First-principles data

r2SCAN meta-GGA run on CaMg2Bi2 in P-3m1, +1% uniaxial strain along [1-100] finished: lowest zone-center optical phonon frequency (negative if imaginary) = 58.27 cm^-1
DFT (PBEsol) run on Zn₂InGaO₅ in P6₃/mmc, +3% equibiaxial strain in (0001) finished: conduction-band effective mass = 0.18 m₀; vs experimental value: unstrained Zn2InGaO5 (P63/mmc): electron mass 0.2 m_e (Seebeck coefficient against carrier density)
DFT (PBE) run on Fe₃Co₃S₈ in R-3m finished: near-Fermi-level density of states (DOS, window half-width ≈ 0.4 eV) = 0.824 states/eV per atom, spin polarization ratio near the Fermi energy = -22.43 %, largest atomic spin magnetic moment = 1.487 μB
PBE+D3(BJ) run on ilmenite-type CaSnO₃, at a pressure of 6 GPa finished: conduction-band effective mass = 0.39 m₀
DFT (PBEsol) run on TiSi₂O₆ in C222 finished: lattice parameter along the a axis = 5.156 Å, b-axis length = 9.434 Å, length of lattice vector c = 5.826 Å, theoretical density = 2.344 g/cm^3, mean NN distance = 1.643 Å
rev-vdW-DF2 run on GeSn₃S₃Se₅ in P3m1 finished: theoretical density = 5.269 g/cm^3, mean NN distance = 2.644 Å, lattice parameter along the a axis = 3.742 Å, length of lattice vector c = 23.90 Å, average distance from the Ge site to its 6 nearest neighbors = 2.578 Å
rev-vdW-DF2 run on Bi2AuAlSe5 in P3m1 finished: volume = 24.7 Å^3/atom
DFT (PBEsol) run on VBGe₂ in R3m finished: formation energy per atom = 0.17 eV/atom
PET-OMAD-S (machine-learned potential) run on MgCd₃Zn₃Se₇ in R3m finished: formation energy per atom = -0.68 eV/atom
PET-OMat-S (machine-learned potential) run on diamond (C), -0.5% equibiaxial strain in (001) finished: strain energy per atom = 1.077 meV/atom, avg. in-plane stress (+ = tension) = -5.850 GPa
PBE+D3(BJ) run on B1 NaBr finished: formation energy per atom = -1.79 eV/atom; vs experimental value: formation enthalpy -361.4 kJ/mol (B1, 298 K)
DFT-LDA run on Zr₂V₃N₅ in R-3m, -0.75% strain applied along the [0001] axis (remark: doubtful) finished: largest atomic spin magnetic moment = 0.000 μB
DFT (PBE) run on PdTe₂ in Pa-3 (remark: doubtful: the k-mesh, or the interpolation on it, may be too coarse) finished: longitudinal wave velocity of the polycrystalline aggregate = 3.682 km s⁻¹, shear sound speed (polycrystalline) = 1.770 km s⁻¹, Debye characteristic temperature from elastic data = 202.8 K; vs experimental value: PdTe2 (trigonal CdI2 type, P-3m1): Debye temperature 202 K (single crystal, calorimetric, thermal relaxation calorimetry)
PBE+D3(BJ) run on Ga₂SeS in P6₃mc (remark: doubtful) finished: mean clamped-ion dielectric constant = 7.173, directionally averaged long-wavelength refractive index = 2.678; vs experimental value: Ga2SeS (alloy, P63/mmc): electronic permittivity 6.21 (single-oscillator fit of optical refractive index)
RPBE run on YInSc4Al2N8 in Cm finished: directionally averaged hole effective mass (harmonic mean) = 2.461 m₀
HSE06 hybrid DFT run on CdHgSeTe in P3m1 finished: calculated min. direct gap = 0.161 eV